With DFT (r2SCAN), we obtain for BaSrCa2As2O (I4mm) a shear modulus (VRH average) of 37.02 GPa, a VRH-averaged elastic modulus E of 89.90 GPa, a stiffness matrix element C11 of 113.8 GPa, a stiffness matrix element C12 of 31.19 GPa and a stiffness matrix element C13 of 25.09 GPa.

Calculations on tetragonal tin magnesium oxide SnMg₄O₅ (I4/mmm) with DFT-PBEsol yield a ΔEf of -2.24 eV/atom.

With DFT (r2SCAN), we obtain for rhombohedral B₇As₃Bi₄ (R3m) an atomic volume of 17.6 Å3/atom.

With DFT-PBEsol, we obtain for hexagonal manganese germanide Mn₂Ge (P6₃/mmc) (+0.75% biaxial strain in the (0001) plane) an electronic density of states near the Fermi level (within about 0.2 eV) of 0.948 states/eV per atom, a spin polarisation near the Fermi level of -18.12 %, a maximum spin magnetic moment on a single atom of 2.252 μ_B, a magneto-crystalline anisotropy energy per atom (positive values indicate an easy axis) of 0.168 meV/atom, a magnetocrystalline anisotropy energy density (positive for an easy axis) of 2.181 MJ/m³ and an element-resolved orbital moment for the most magnetic element of 0.030 μ_B.

Calculations on Cu2MnHfS4 (Fmm2) with DFT-PBEsol yield an electron band mass of 0.87 m0.

With PET-OMAD-S (machine-learned potential), we obtain for triclinic Ag₂Ga₂STe₃ (P1) (P1 order with 58% unlike pairs) a shear modulus (VRH average) of 15.25 GPa, a VRH-averaged elastic modulus E of 41.26 GPa, a maximum phonon frequency at Γ (simulation cell) of 313.2 cm-1, an energy relative to the ordered C2 structure of 44.41 meV/atom, a Poisson's ratio (Voigt–Reuss–Hill average) of 0.353 and a polycrystalline P-wave velocity of 3.409 km s⁻¹.

With PET-OMat-S+D3(BJ) (machine-learned potential), we obtain for LiYI4 (C2/m) an atomic volume of 36.0 Å3/atom.

With DFT-PBEsol, we obtain for AmO2 (Fm-3m) (+1.5% biaxial strain in the (001) plane) (remark: without LO-TO splitting) a maximum zone-center phonon frequency (no LO-TO splitting) of 447 cm-1.

With DFT-PBEsol, we obtain for orthorhombic chromium gallium nitride Cr₃GaN (Cmcm) (remark: doubtful) an atomic volume of 10.8 Å3/atom.

Calculations on orthorhombic zirconium cobalt silicide ZrCoSi₃ (Cmmm) with PET-OMat-S (machine-learned potential) (remark: without LO-TO splitting) yield a maximum zone-center phonon frequency (no LO-TO splitting) of 502 cm-1.

Calculations on LaCrCl2F4 (I4/mmm) (+2% biaxial strain in the (001) plane, other dimensions held) with HSE12s yield a net magnetic moment μ of 0.38 μB/atom.

Experiment gives unstrained Sr2PbO4 (orthorhombic Pbam) a band gap of 1.75 eV (powder, 300 K, UV-Vis diffuse reflectance). With revTPSS, we obtain for tetragonal strontium lead oxide Sr₂PbO₄ (I4/mmm) (on the lattice of Sr2SnO4) a computed Eg of 1.75 eV.

With rVV10, we obtain for rhombohedral C₄Cl₃CoO₄Ge (R3) (at 0.5 GPa) (remark: doubtful) a hole conductivity effective mass (directional harmonic mean) of 7.126 m0.

Calculations on tetragonal TaPd intermetallic (P4/nmm) (+1.5% biaxial strain in the (001) plane) with DFT-PBEsol yield a computed Eg of 0.00 eV.

In the lab, FeNi3 (Pm-3m) shows a volume of 11.14 Å³/atom (diffraction). Calculations on tetragonal FeNi₃ intermetallic (I4/mmm) with DFT (LDA) (remark: not the ground state; doubtful) yield an atomic volume of 10.2 Å3/atom.

Calculations on CrPt2 (Cm) with PBEsol+DMFT yield a largest local d moment surviving at long times in the paramagnet of 2.752 μ_B and a max. d-shell μ_inst of 3.241 μ_B.

With DFT (r2SCAN), we obtain for cubic BaPd₅ intermetallic (F-43m) an electronic density of states near the Fermi level (within about 0.2 eV) of 0.719 states/eV per atom.

With r2SCAN+D4, we obtain for triclinic C₆Cl₈O₄ (P-1) (at 3 GPa) an atomic volume of 15.8 Å3/atom.

With MACE-MPA-0 (machine-learned potential), we obtain for Ru5Cu2Ni (R-3m) (remark: without LO-TO splitting) a maximum zone-center phonon frequency (no LO-TO splitting) of 227 cm-1.

With PET-OMat-S (machine-learned potential), we obtain for monoclinic Nb₂CrMn₃Co₆ intermetallic (C2/m) a shear modulus (VRH average) of 80.74 GPa, a VRH-averaged elastic modulus E of 210.4 GPa, a Poisson's ratio (Voigt–Reuss–Hill average) of 0.303, a polycrystalline P-wave velocity of 5.895 km s⁻¹, a polycrystalline shear wave velocity of 3.133 km s⁻¹ and a ΘD (elastic) of 446.5 K.

With MACE-MPA-0 (machine-learned potential), we obtain for rhombohedral Rh₂CoPtAl₄ intermetallic (R-3m) (-1% biaxial strain in the (0001) plane) a strain energy of 3.053 meV/atom and an average of the two in-plane principal stresses (tension taken as positive) of -3.711 GPa.

Calculations on CuCrS2 (R3m) with DFT-PBEsol yield a ΔEf of -0.36 eV/atom.

Calculations on trigonal CsGeO₆Cl (P312) (-0.8% uniaxial strain along [11-20]) with DFT (r2SCAN) (remark: doubtful) yield a hole conductivity effective mass (directional harmonic mean) of 5.404 m0.

With DFT-PBEsol, we obtain for LiMnIrO6 (P312) (remark: doubtful) an electronic density of states near the Fermi level (within about 0.4 eV) of 0.537 states/eV per atom, a spin polarisation near the Fermi level of -3.17 % and a maximum spin magnetic moment on a single atom of 2.113 μ_B.